{"compound": "trigonal Zr₃Co₂NiSi₃", "space_group": "#156", "method": "BEEF-vdW", "mean atomic volume [Å³/atom]": 16.8}
{"compound": "tetragonal Hg₂Cd₂S₃Se", "space_group": "#123", "method": "DFT-r2SCAN", "mean atomic volume [Å³/atom]": 21.4}
{"compound": "cubic Sr₂HgSn", "space_group": "#221", "method": "DFT-PBEsol", "mean atomic volume [Å³/atom]": 31.1}
{"compound": "hexagonal CeFe₂Al₃", "space_group": "#191", "method": "DFT-PBEsol", "remark": "not the ground state", "mean atomic volume [Å³/atom]": 15.9}
{"compound": "cubic mercuric chloride (HgCl₂)", "space_group": "#225", "lab value": "HgCl2 (Pnma): volume = 27.37 Å³/atom (diffraction)", "method": "rev-vdW-DF2", "mean atomic volume [Å³/atom]": 24.3}
{"compound": "tetragonal Sc₃Cu₂Li", "space_group": "#123", "method": "DFT-HSE06", "mean atomic volume [Å³/atom]": 18.9}
{"compound": "RuIrO4", "space_group": "Cmmm", "method": "PET-OMat-S (machine-learned potential)", "mean atomic volume [Å³/atom]": 10.8}
{"compound": "C5H10N10O2", "space_group": "P-1", "system": "at 2 GPa", "lab value": "C5H10N10O2 (P-1) at ambient pressure: volume = 10.41 Å³/atom (100 K, diffraction)", "method": "rVV10", "mean atomic volume [Å³/atom]": 9.1}
{"compound": "monoclinic Zr₄HfCrN₆", "space_group": "#12", "method": "DFT-r2SCAN", "mean atomic volume [Å³/atom]": 12.9}
{"compound": "Ge4Sn2S3Te3", "space_group": "P3m1", "method": "DFT-r2SCAN", "mean atomic volume [Å³/atom]": 26.0}
{"compound": "trigonal LaErCu₂Si₂", "space_group": "#164", "method": "PET-OMat-S (machine-learned potential)", "mean atomic volume [Å³/atom]": 19.6}
{"compound": "FeAu", "space_group": "Pm-3m", "method": "PET-OMat-S (machine-learned potential)", "remark": "not the ground state", "mean atomic volume [Å³/atom]": 15.3}